We ran GW (G0W0 from r2SCAN) on Bi3NbO7 [C2221] (+0.8% biaxial strain in the (010) plane) and found that its calculated band gap is 2.95 eV.
We ran PET-OMat-S (machine-learned potential) on NbTaCr2C4 [R-3m] and found that its G_VRH is 144.0 GPa, its Young's modulus (Voigt–Reuss–Hill average) is 357.9 GPa, its single-crystal elastic constant C11 is 424.5 GPa, its single-crystal elastic constant C12 is 142.7 GPa, its single-crystal elastic constant C13 is 144.2 GPa and its single-crystal elastic constant C33 is 380.5 GPa.
When SrCrF4 [I4/mcm] (non-spin-polarized) is calculated with PBEsol+U (remark: doubtful: it includes the strain energy of another functional's geometry), the ΔE vs. ferromagnetic start is 3890 meV per Cr atom.
When Na2CdBr4 [Cmmm] (under uniaxial strain of -1.5% in the [001] direction) is calculated with LDA, the volume is 26.7 Å³/atom.
When W3S2Se2Te2 [P3m1] (at a pressure of 0.5 GPa) is calculated with HSE06+D3, the calculated direct gap Eg,dir is 1.991 eV and the hole effective mass mh* harmonically averaged over directions is 0.957 m0.
We ran r2SCAN+SOC on Ca2Cu2BiSb [P-4m2] and found that its volume is 23.6 Å³/atom.
We ran r²SCAN on BaVAs2O8 [C2/m] (at a pressure of 5 GPa) and found that its maximum atom-resolved spin moment is 0.985 μB.
Measurements on C10H10FeN4O10 (P-1) at ambient pressure find a volume of 10.39 Å³/atom (298 K, diffraction). When C10H10FeN4O10 [P-1] (at a pressure of 1.5 GPa) is calculated with rVV10, the volume is 9.2 Å³/atom.
We ran r²SCAN on Lu2ScAlO6 [C2/m] (uniaxial [010] strain of +3%, laterally clamped) and found that its wavenumber of the lowest-lying optical phonon at the Brillouin zone centre (negative if imaginary) is -47.12 cm^-1, its ε∞ (isotropic average) is 4.142 and its directionally averaged long-wavelength refractive index is 2.035.
When L12-ordered AgCu3 (using the PdCu3 cell parameters) is calculated with r²SCAN, the mean NN distance is 2.597 Å and the avg. NN distance at the Ag site (12 neighbors) is 2.597 Å.
When TaVSn2Se8 [P-1] is calculated with r²SCAN, the net spin moment is 0.15 μB/atom.
We ran GW (G0W0 from PBEsol) on MgZnSe2 [R3m] ((10-10) in-plane biaxial strain of +0.8%) and found that its calculated direct gap Eg,dir is 2.615 eV.
We ran HSE06 on Cs2InH5 [P4/mmm] and found that its calculated band gap is 2.50 eV.
We ran r2SCAN-L on Sr2Pt4Si3 [I-4m2] ((100) in-plane biaxial strain of -2%) and found that its spectral reflectance at 589 nm is 47.72 %, its refractive index at 589 nm is 2.397, its k at 589 nm is 2.608, its refractive index at 193 nm is 1.463 and its k at 193 nm is 1.509.
When Hf2TaSe6 [R-3] (-1.6% biaxial strain in the (0001) plane) is calculated with rev-vdW-DF2, the near-Fermi-level density of states (DOS, window half-width ≈ 0.2 eV) is 0.369 states/eV per atom, the energy relative to the unstrained structure is 5.844 meV atom⁻¹ and the average in-plane normal stress (+ tensile, − compressive) is -2.475 GPa.
We ran MACE-MPA-0 (machine-learned potential) on ScCuSO [R3m] and found that its G_VRH is 30.97 GPa, its Young's modulus (Voigt–Reuss–Hill average) is 83.31 GPa, its single-crystal elastic constant C11 is 124.8 GPa, its single-crystal elastic constant C12 is 39.66 GPa, its single-crystal elastic constant C13 is 63.71 GPa and its single-crystal elastic constant C33 is 300.2 GPa.
We ran HSE06 on SrPbGeSe4 [Ama2] (under +2.4% shear between [100] and [010]) and found that its calculated band gap is 2.24 eV.
When CeNiCd [P-62m] is calculated with r²SCAN, the volume is 20.3 Å³/atom.
We ran LDA on HfTi2Cr2N5 [R3m] ((0001) in-plane biaxial strain of +1.6%) and found that its near-Fermi-level density of states (DOS, window half-width ≈ 0.2 eV) is 0.431 states/eV per atom, its spin polarization P close to the Fermi level is 12.05 % and its maximum atom-resolved spin moment is 2.466 μB.
When Na3LiSe4 [Amm2] is calculated with HSE06, the E_form is -0.87 eV per atom.
When CdGeS2 [P4/mmm] (using the MgGeS2 cell parameters) is calculated with HSE06, the calculated band gap is 0.00 eV.
We ran r2SCAN+SOC on Ba6MgAg [I4/mmm] and found that its calculated band gap is 0.00 eV.
We ran GGA-PBEsol on ZrTiZnGa [I-4m2] ((001) in-plane biaxial strain of -2.4%) and found that its calculated band gap is 0.00 eV.
When RbInAsH [P63mc] is calculated with r²SCAN, the bulk modulus K is 30 GPa.
We ran SevenNet-0 (machine-learned potential) on NaAgS [Cmme] and found that its wavenumber of the lowest-lying optical phonon at the Brillouin zone centre (negative if imaginary) is 39.58 cm^-1.
When Sn2SiC [R3m] is calculated with r²SCAN, the E_form is 0.50 eV per atom.
We ran r²SCAN on HfTiW2C3 [Cm] and found that its calculated density is 12.48 g/cc, its mean NN distance is 2.118 Å, its cell parameter a is 10.37 Å, its b is 3.114 Å, its lattice constant c is 5.333 Å and its conventional-cell β is 103.0 °.
When W2ReS3Se3 [Cm] is calculated with r2SCAN+D3(BJ), the E_form is -0.62 eV per atom.
We ran r2SCAN+D3(BJ) on Al2Se5 [C2/m] (at a pressure of 1.5 GPa) and found that its hole effective mass mh* harmonically averaged over directions is 0.774 m0.
We ran GGA-PBEsol on V7Ru [Im-3m] and found that its volume is 12.9 Å³/atom.
When CsTlZn2P2 [P-3m1] is calculated with r²SCAN (remark: without LO-TO splitting), the highest optical phonon frequency at Γ is 332 cm^-1.
When NbPdTe4 [Cm] is calculated with r2SCAN+rVV10, the E_form is -0.38 eV per atom.